Computed values

Formula, Symmetry, System, lab value, Method, Remark, Result
SnPtS₄, P2/m, -, -, PBE+D3(BJ), -, mean atomic volume 20.0 Å^3/atom
NaAlSi₂O₆ jadeite, -, -, -, HSE06, -, calculated electronic band gap 7.08 eV
indium monotelluride, C2/m, "(010) surface, 8.9 Å thick film", -, HSEsol, -, electron affinity (EA) 4.36 eV
Y2Sc2InN5, I4/mmm, -, -, PBE, -, Θ_D (elastic) 633.4 K
HfZrSiGe, Pmn2₁, "(100) surface, 7.6 Å thick film", -, PBE, -, DOS near E_F (about ±0.2 eV) 0.483 states/eV per atom
Co₂NiSi₆, I4/mmm, "(100) surface, 5.6 Å thick film", -, PBE, doubtful: it includes the strain energy of another functional's geometry, E_surf 1.61 J m-2
TiSiC₂, R3m, "neutral interstitial oxygen atom, 28-atom supercell, referenced to the pure elements", -, LDA, doubtful: it includes the strain energy of another functional's geometry, defect formation enthalpy ΔH_f -2.04 eV
zinc-blende CdTe, F-43m, "(110) surface, 4.7 Å film", ionisation energy = 5.78 eV ((110) face), PBE0@PBE, -, valence band maximum below the vacuum level 6.25 eV
RbFeCl₃, P6₃/mmc, "(10-10) surface, 12.2 Å thick film", -, PET-OMat-S (machine-learned potential), -, E_surf 0.06 J m-2
Al₄B₂O, Cm, -, -, r2SCAN, -, DOS near E_F (about ±0.4 eV) 0.061 states/eV per atom; mixing energy relative to B₆O and Al₆O in the R-3m structure 208.1 meV/atom
CdZnS2, P3m1, "(11-20) surface, 5.9 Å film", -, PBE0@PBE, -, electron affinity (EA) 3.14 eV
MgCuO2, Pmn21, "(100) surface, 6.6 Å film", -, PBEsol, -, E_surf 0.94 J m-2
GeSc₂Se₂Te₂, Imm2, "(100) surface, 8.4 Å thick film", -, PBEsol, -, valence band maximum below the vacuum level 4.55 eV
AlB2-type DyGa₂, -, -, volume = 20.70 Å³/atom (diffraction), SevenNet-0 (machine-learned potential), -, mean atomic volume 21.1 Å^3/atom
magnesium indium selenide, R-3m, "neutral selenium monovacancy (3-fold site), supercell size: 28 atoms", -, rev-vdW-DF2, -, mean outward NN displacement Δr around the defect -0.025 Å; maximum host-atom displacement 0.956 Å
Y₂Sc₃N₅, I4/mmm, -, -, PET-OMat-S (machine-learned potential), -, softest optical mode frequency at q = 0 (negative if unstable) 118.4 cm-1
Co₂AgCu, P4mm, "(110) surface, 7.6 Å thick film", -, PBE, -, net spin moment 0.85 μB/atom
GaAl₃B₂N₆, Cm, "neutral boron monovacancy (site 2 of 2), supercell size: 36 atoms", -, LDA, -, total spin magnetic moment of the cell 1 μ_B; highest spin magnetic moment among all atomic sites 0.432 μ_B
SiGe, C2/c, "neutral germanium monovacancy, supercell size: 32 atoms", -, GFN1-xTB (tight binding), -, DOS near E_F (about ±0.4 eV) 0.295 states/eV per atom
Ga₄AlP₅, I-4, "(100) surface, 4.4 Å thick film", -, PBE+D3, doubtful: it includes the strain energy of another functional's geometry, E_surf 1.42 J m-2
GST124, R-3m, "(10-11) surface, 7.3 Å thick film", -, PBEsol, -, average nearest-neighbour interatomic distance 2.819 Å; film thickness (nucleus to nucleus) 7.389 Å; minimum atomic pair distance r_min 2.709 Å
HfCoNiSi₂, I-4m2, -, -, PBE, -, DOS near E_F (about ±0.2 eV) 0.637 states/eV per atom; spin polarization P close to the Fermi level 3.80 %; highest spin magnetic moment among all atomic sites 0.471 μ_B
In₂GaAsSb₂, Imm2, -, -, PBEsol, -, DOS near E_F (about ±0.2 eV) 0.479 states/eV per atom
TiVMnCo, P4mm, -, -, PBEsol, -, DOS near E_F (about ±0.4 eV) 0.853 states/eV per atom; spin polarization P close to the Fermi level 21.22 %; highest spin magnetic moment among all atomic sites 0.602 μ_B
delafossite PdCoO₂, -, "(11-20) surface, 4.2 Å thick film", -, LDA, -, DOS near E_F (about ±0.2 eV) 0.843 states/eV per atom
TiGeO₄, Cmmm, "nitrogen dopant on an oxygen site (next to 2 Ge and 1 Ti), 6.25% N substitution", -, r2SCAN, -, total spin magnetic moment of the cell 1 μ_B
Zr3SiO8, Cmmm, "Nb substituting for Zr (site 2 of 2), 1 in 6", -, PBEsol, -, calculated widest DOS gap near the Fermi level E_F 1.660 eV; calculated electronic gap between occupied and empty levels 0.314 eV
Y₂TaNbO₈, C2, -, -, r2SCAN, -, average distance from Nb to its 4 nearest neighbors 1.890 Å; average distance from Ta to its 4 nearest neighbors 1.898 Å
NaLi5P2, P3m1, "(11-20) surface, 4.3 Å film", -, MACE-MPA-0 (machine-learned potential), -, E_surf 0.50 J m-2
VPt2Se6, C2/m, "sheet, 2 layers", -, PBE, -, electron affinity (EA) 4.78 eV
MgZn₃Te₄, P-43m, -, -, PBE, -, frequency of the highest optical mode at Γ in the computed cell 255.0 cm-1; mixing energy relative to MgTe and ZnTe in the F-43m structure 12.71 meV/atom
WRuO4, Cmmm, "(010) surface, 13.7 Å film", -, PBEsol, -, vacuum work function 5.33 eV